{"compound": "BaPr2CoS5", "space_group": "I4/mcm", "method": "r2SCAN meta-GGA", "cell volume per atom [Å3/atom]": 23.7, "measured": "volume 23.23 Å³/atom (diffraction)"}
{"compound": "Sc4GaSiO", "space_group": "Cmcm, No. 63", "method": "r2SCAN meta-GGA", "cell volume per atom [Å3/atom]": 18.1}
{"compound": "Tl9GdSe6", "space_group": "I4/m", "method": "r²SCAN+rVV10", "cell volume per atom [Å3/atom]": 28.7}
{"compound": "K2LiLuAs2", "space_group": "Ibam, No. 72", "method": "r²SCAN+rVV10", "cell volume per atom [Å3/atom]": 28.2}
{"compound": "Cr5P3", "space_group": "P63/mcm", "method": "r2SCAN meta-GGA", "cell volume per atom [Å3/atom]": 11.9}
{"compound": "Ti2ON2", "space_group": "P1, No. 1", "method": "r2SCAN meta-GGA", "cell volume per atom [Å3/atom]": 10.5}
{"compound": "Li2YbPuF8", "space_group": "I-4, No. 82", "method": "r2SCAN meta-GGA", "cell volume per atom [Å3/atom]": 12.4}
{"compound": "La5Y2In4", "space_group": "P2/m, No. 10", "method": "r2SCAN meta-GGA", "cell volume per atom [Å3/atom]": 30.8}
{"compound": "LiGdS2", "space_group": "R-3m, No. 166", "method": "r2SCAN meta-GGA", "cell volume per atom [Å3/atom]": 20.9}
{"compound": "CeAgSi2", "space_group": "Cmcm", "method": "r2SCAN meta-GGA", "cell volume per atom [Å3/atom]": 19.7}
{"compound": "Tl5PaS5", "space_group": "C2/m, No. 12", "method": "r²SCAN+rVV10", "cell volume per atom [Å3/atom]": 28.9}
{"compound": "Rb3CeF8", "space_group": "I4/mmm, No. 139", "method": "r2SCAN meta-GGA", "cell volume per atom [Å3/atom]": 19.9}